Computed values

PdNi (space group R-3m, #166) | DFT (PBEsol) | average volume per atom 13 A^3/atom
InGa<sub>4</sub>As<sub>4</sub>P (space group I-4, #82) | PET-OMat-S+D3(BJ) (machine-learned potential) | compression modulus 65 GPa
3R-MoSe<sub>2</sub> | DFT-LDA | electron band mass 0.55 m_e [measured: MoSe2 (1H monolayer, P63/mmc): electron mass = 0.8 m_e (monolayer, temperature dependence of Shubnikov-de Haas oscillation amplitude)]
Mg<sub>2</sub>CdO<sub>3</sub> (space group I4/mmm, #139), (110) slab, 6.7-Å-thick slab | DFT (PBEsol) | ionisation energy 4.6 eV
Ba<sub>2</sub>SnPbO<sub>6</sub> (space group I4/m, #87), (100) slab, 11.8-Å-thick slab | DFT (r2SCAN) | E<sub>surf</sub> 1.1 J m⁻²
ordered InSe<sub>0.75</sub>S<sub>0.25</sub> (space group P3m1, #156), Ga<sub>In</sub> center (site 2 of 4), 1 of 16 replaced | PBE+D3(BJ) | unit-cell parameter a 3.983 Å | c-axis lattice parameter 16.43 Å | average nearest-neighbor distance at the 4-coordinate dopant site 2.536 Å | atomic volume change ΔΩ/Ω<sub>0</sub> -1.083 %
HfSeTe (space group P-3m1, #164), ultrathin sheet, 2L | PBE+D3(BJ) | electron work function 4.7 eV
HfGeZrTiO<sub>8</sub> (space group P2, #3) | DFT (PBE) | relative permittivity ε<sub>r</sub> (electronic contribution, averaged over directions) 4.820 | isotropically averaged refractive index n(λ → ∞) 2.195
Sc<sub>2</sub>Ge<sub>2</sub>S<sub>5</sub> (space group P-3m1, #164), Zr<sub>Sc</sub> center, 1 of 8 replaced | rSCAN (remark: doubtful: it includes the strain energy of another functional's geometry) | substitutional energy 1.4 eV
NbMo3C2N2 (space group P3m1), B substituting for C (next to 6 Mo), 1 in 8 | PET-OMAD-S (machine-learned potential) | substitutional energy 0.2 eV
InN | RPBE (remark: doubtful: so small a gap may close between the k-points) | theoretical E<sub>g</sub> 0.0 eV [measured: band gap = 0.7 eV (approximate)]
Ga<sub>3</sub>AlP<sub>3</sub>As (space group Cm, #8), (010) slab, 9.8-Å-thick slab | DFT-LDA (remark: doubtful: it includes the strain energy of another functional's geometry) | E<sub>surf</sub> 0.9 J m⁻²
WMo<sub>3</sub>S<sub>4</sub>Se<sub>4</sub> (space group P3m1, #156), neutral Se<sub>Mo</sub> center (next to 6 S), supercell size: 36 atoms | PBE+D3(BJ) | theoretical E<sub>gap</sub> (HOMO-LUMO) 0.000 eV
Ag<sub>2</sub>GaAlO<sub>4</sub> (space group P-3m1, #164), Si<sub>Ga</sub> center, 1 of 4 replaced | DFT (PBEsol) | theoretical largest spacing between adjacent energy levels near the Fermi level 0.860 eV | theoretical E<sub>gap</sub> (HOMO-LUMO) 0.000 eV
CuTe, P<sub>Te</sub> center in a sheet, 25% P substitution | rev-vdW-DF2 (remark: doubtful) | near-Fermi-level density of states (DOS, window half-width ≈ 0.4 eV) 0.378 states/eV per atom
cubic ScN, (001) slab, 18.0-Å-thick slab | DFT (PBE) | electron work function 3.2 eV
ordered Ta<sub>0.5</sub>Nb<sub>0.5</sub>Al<sub>3</sub> (space group C2/m, #12) | PET-OMat-S (machine-learned potential) | ΔH<sub>f</sub> -0.4 eV atom⁻¹
t-ZrO<sub>2</sub>, (100) slab, 10.8-Å-thick slab | DFT (PBEsol) (remark: doubtful: the cells may differ in a second way, such as a distortion that only some of them made, so their differences needn't come from the stated change) | E<sub>vac</sub> − E<sub>CBM</sub> 2.4 eV [measured: ZrO2 (phase not stated): electron affinity = 2.07 eV]
ordered W<sub>0.5</sub>Mo<sub>0.5</sub>N (space group P-6m2, #187), (11-20) slab, 8.5-Å-thick slab | DFT (PBE) | electron work function 4.4 eV
GeSi3C3Sn (space group Cm), neutral Si-on-Ge antisite, 32-atom cell | DFT (r2SCAN) | mean outward relaxation of the nearest neighbours around the defect -0.020 Å | max. displacement of host atoms 0.025 Å
GaAlAs2 (space group P3m1), (11-20) surface, 4.0 Å film | DFT (PBEsol) | E<sub>surf</sub> 0.6 J m⁻²
ZnPS3 (space group C2/m) | PBE+D3(BJ) | unit-cell parameter a 5.924 Å | b-axis length 10.26 Å | c-axis lattice parameter 6.647 Å | crystallographic density D<sub>x</sub> 3.312 g/cm3 | mean nearest-neighbor separation 2.141 Å | interaxial angle β in the conventional cell 107.1 deg [measured: a = 5.97 Å (on the paper's own axes), density = 3.207 g/cm³ (monoclinic, calculated from X-ray cell)]
Ag<sub>2</sub>In<sub>5</sub> (space group C2/m, #12), (100) slab, 10.0-Å-thick slab | DFT (r2SCAN) | theoretical E<sub>g</sub> 0.0 eV
fluorite CdF<sub>2</sub>, neutral V<sub>Cd</sub> center, Cd-rich limit, 24-atom supercell | SevenNet-0+D3(BJ) (machine-learned potential) | ΔE<sub>f</sub> 7.3 eV
ordered Mg<sub>0.5</sub>Cd<sub>0.5</sub>Se (space group I-42d, #122) | DFT (PBEsol) | theoretical E<sub>g</sub> 1.5 eV
In2SeS (space group Pmn21), (100) surface, 8.2 Å film | DFT (PBE) | theoretical lowest direct band-gap energy E<sub>dir</sub> 1.306 eV
ordered Ga<sub>0.5</sub>Al<sub>0.5</sub>Sb (space group R3m, #160), (11-20) slab, 8.7-Å-thick slab | PBE+D3(BJ) | ionisation energy 4.7 eV
SrAl<sub>4</sub> (space group I4/mmm, #139), (100) slab, 8.8-Å-thick slab | DFT (PBE) (remark: doubtful: it includes the strain energy of another functional's geometry) | E<sub>surf</sub> 0.9 J m⁻²
CdCl<sub>2</sub> (space group R-3m, #166), ultrathin sheet, 1-layer slab | DFT (r2SCAN) | theoretical E<sub>g</sub> 4.6 eV [measured: bulk CdCl2 (R-3m): band gap = 6.4 eV (single crystal, near-normal-incidence reflectance)]
Ga<sub>2</sub>CS (space group R3m, #160), (11-20) slab, 5.3-Å-thick slab | DFT (PBEsol) | ionisation energy 4.9 eV
ordered Sn<sub>0.25</sub>Ge<sub>0.375</sub>Si<sub>0.375</sub> (space group Cm, #8), As<sub>Si</sub> center (next to 2 Ge, 1 Si and 1 Sn), 8.33% As substitution | DFT-LDA | theoretical E<sub>gap</sub> (HOMO-LUMO) 0.000 eV
Na<sub>2</sub>Mg<sub>2</sub>SbP (space group Cm, #8) | LAK | harmonic mean of the directional hole effective masses 0.425 m_e